GaPt2Ag4Ge in No. 187 by r2SCAN => volume 17.6 Å³ per atom
Si3GeSn2 in No. 156 by HSE06 => volume 25.2 Å³ per atom
Te3SeO8 in No. 5 by PET-MAD-S 1.6 (machine-learned potential) => volume 14.7 Å³ per atom; vs experiment: Te3SeO8 (P-1): volume = 14.64 Å³/atom (diffraction)
Cu3AsSe3S in R3m by r2SCAN => volume 20.6 Å³ per atom
NbNi in P4/mmm by r2SCAN => volume 14.0 Å³ per atom
ordered TiIn0.5Al1.5 in No. 65 by PBEsol => volume 16.6 Å³ per atom
AuV4C2P in No. 187 by PET-OMat-S (machine-learned potential) => volume 11.9 Å³ per atom
OsNbAs in No. 216 by HSE06 => volume 17.6 Å³ per atom
Sr2GeI6 in No. 166 by PET-OMAD-S+D3(BJ) (machine-learned potential) => volume 37.5 Å³ per atom
V5Ni in Cmmm by PBEsol => volume 12.4 Å³ per atom
Mg3Hf3NiPd5 in Cmm2, at 8 GPa by PET-MAD-S 1.6 (machine-learned potential) => volume 15.9 Å³ per atom
Rb3AsSe4 in No. 217 by vdW-DF2 => volume 37.5 Å³ per atom
α-SnS in Pnma, +3% biaxial strain in the (001) plane by r2SCAN => volume 26.1 Å³ per atom; vs experiment: unstrained SnS (Pnma): volume = 24.54 Å³/atom (diffraction)
tetragonal KN3 in I4/mcm, -3% uniaxial strain along [100] by r2SCAN => volume 16.1 Å³ per atom; vs experiment: unstrained KN3 (I4/mcm): volume = 16.62 Å³/atom (diffraction)
2H-VS2 in P63/mmc by rVV10 => volume 17.9 Å³ per atom
In6Sc4MgCa in No. 12 by r2SCAN => volume 23.3 Å³ per atom